First-principles data

Task: estimate the GGA-PBE result for orthorhombic Hg4Fe2Nd in Pmn21, No. 31.
Answer: cell parameter a 4.787 Å, b 18.51 Å and length of lattice vector c 6.828 Å

Task: estimate the GGA-PBEsol result for B<sub>2</sub>CS in R3m (under biaxial strain of -2.4% in the (11-20) plane).
Answer: cell parameter a 2.844 Å, length of lattice vector c 14.46 Å, ρ<sub>calc</sub> 3.182 g/cm^3, mean distance to the closest neighbouring atom 1.661 Å, minimum first-shell distance around C 1.559 Å and longest C bond length in the first coordination shell 1.700 Å

Q: What does GGA-PBE give for SnSrHf2O6 in Amm2?
A: The cell parameter a is 8.280 Å, the b is 5.863 Å, the length of lattice vector c is 5.986 Å, the ρ<sub>calc</sub> is 7.535 g/cm^3 and the mean distance to the closest neighbouring atom is 2.116 Å.

Q: What does GGA-PBE give for B<sub>5</sub>N<sub>2</sub>P<sub>3</sub> in Imm2?
A: The cell parameter a is 2.970 Å, the b is 14.79 Å, the length of lattice vector c is 4.216 Å, the ρ<sub>calc</sub> is 3.138 g/cm^3 and the mean distance to the closest neighbouring atom is 1.720 Å.

Task: estimate the GGA-PBEsol result for ordered Mg<sub>0.25</sub>Zn<sub>0.75</sub>S in P3m1 (under biaxial strain of +1.5% in the (0001) plane).
Answer: cell parameter a 3.889 Å, length of lattice vector c 12.47 Å, ρ<sub>calc</sub> 3.546 g/cm^3, mean distance to the closest neighbouring atom 2.340 Å, minimum first-shell distance around Mg 2.407 Å and longest Mg bond length in the first coordination shell 2.456 Å

Task: estimate the GGA-PBEsol result for TaNbCN in P6<sub>3</sub>mc (under biaxial strain of -0.8% in the (0001) plane).
Answer: cell parameter a 3.076 Å, length of lattice vector c 10.60 Å, ρ<sub>calc</sub> 11.47 g/cm^3, mean distance to the closest neighbouring atom 2.175 Å, minimum first-shell distance around N 2.258 Å and longest N bond length in the first coordination shell 2.315 Å

Task: estimate the GGA-PBEsol result for PdNi2 in P-3m1.
Answer: cell parameter a 2.598 Å, length of lattice vector c 6.158 Å, ρ<sub>calc</sub> 10.33 g/cm^3 and mean distance to the closest neighbouring atom 2.475 Å

Q: What does GGA-PBEsol give for ordered Cd<sub>0.5</sub>Hg<sub>0.5</sub>S in P-4m2 (under biaxial strain of -1.5% in the (001) plane)?
A: The cell parameter a is 4.089 Å, the length of lattice vector c is 5.971 Å, the ρ<sub>calc</sub> is 6.273 g/cm^3, the mean distance to the closest neighbouring atom is 2.526 Å, the minimum first-shell distance around Cd is 2.521 Å and the longest Cd bond length in the first coordination shell is 2.521 Å.

Q: What does PBE+D3(BJ) give for 1T-hafnium(IV) sulfide?
A: The cell parameter a is 3.606 Å, the length of lattice vector c is 5.768 Å, the ρ<sub>calc</sub> is 6.203 g/cm^3, the mean distance to the closest neighbouring atom is 2.541 Å and the shortest interatomic distance involving Hf is 2.541 Å.
Experiment gives it a = 3.623 Å and a density of 6.18 g/cm³ (pycnometry).

Task: estimate the GGA-PBE result for a sheet of BiSbSeTe2.
Answer: cell parameter a 4.284 Å, mean distance to the closest neighbouring atom 3.037 Å, vertical distance between the top and bottom atoms 7.194 Å, minimum first-shell distance around Bi 3.057 Å and longest Bi bond length in the first coordination shell 3.116 Å

Q: What does GGA-PBEsol give for ZrSnO4 in Cmmm (-3% biaxial strain in the (010) plane)?
A: The cell parameter a is 6.597 Å, the b is 6.936 Å, the length of lattice vector c is 3.115 Å, the ρ<sub>calc</sub> is 6.382 g/cm^3, the mean distance to the closest neighbouring atom is 2.026 Å and the minimum first-shell distance around Sn is 1.998 Å.

Task: estimate the GGA-PBEsol result for ordered Ni<sub>2</sub>Ge<sub>0.5</sub>Si<sub>0.5</sub> in P-6m2.
Answer: cell parameter a 3.923 Å, length of lattice vector c 4.968 Å, ρ<sub>calc</sub> 8.415 g/cm^3, mean distance to the closest neighbouring atom 2.324 Å, minimum first-shell distance around Ge 2.265 Å and longest Ge bond length in the first coordination shell 2.593 Å

Task: estimate the GGA-PBE result for LaB6 in Pm-3m.
Answer: cell parameter a 4.153 Å, ρ<sub>calc</sub> 4.725 g/cm^3 and mean distance to the closest neighbouring atom 1.858 Å
Experimentally, it has a = 4.157 Å (single crystal, possible B vacancies, X-ray diffraction) and a density of 4.72 g/cm³ (cubic, CsCl type).

Task: estimate the GGA-PBE result for A-lanthanum sesquioxide.
Answer: cell parameter a 3.940 Å, length of lattice vector c 6.188 Å, ρ<sub>calc</sub> 6.502 g/cm^3 and mean distance to the closest neighbouring atom 2.444 Å
Measurements on La2O3 (P-3m1) find a = 3.93, c = 6.139 Å (powder X-ray diffraction) and a density of 6560 kg/m³.

Task: estimate the r²SCAN result for trigonal Se in P3121 (remark: doubtful).
Answer: cell parameter a 4.454 Å
Measurements on it find a = 4.36, c = 4.96 Å (γ).

Task: estimate the GGA-PBEsol result for trigonal potassium germanium fluoride ([0001] axis strained uniaxially by -1.5%).
Answer: cell parameter a 5.644 Å, length of lattice vector c 4.575 Å, ρ<sub>calc</sub> 3.484 g/cm^3, mean distance to the closest neighbouring atom 2.042 Å, minimum first-shell distance around Ge 1.820 Å and longest Ge bond length in the first coordination shell 1.820 Å
As measured, unstrained K2GeF6 (P-3m1) has a = 5.62, c = 4.65 Å (X-ray diffraction) and a density of 3.32 g/cm³.